I (space group P2/c, monoclinic), (001) in-plane biaxial strain of +1%; rVV10; cell volume per atom 42.6 Å³ per atom; vs observed: unstrained I (Cmce): volume 41.15 Å³/atom (100 K, diffraction)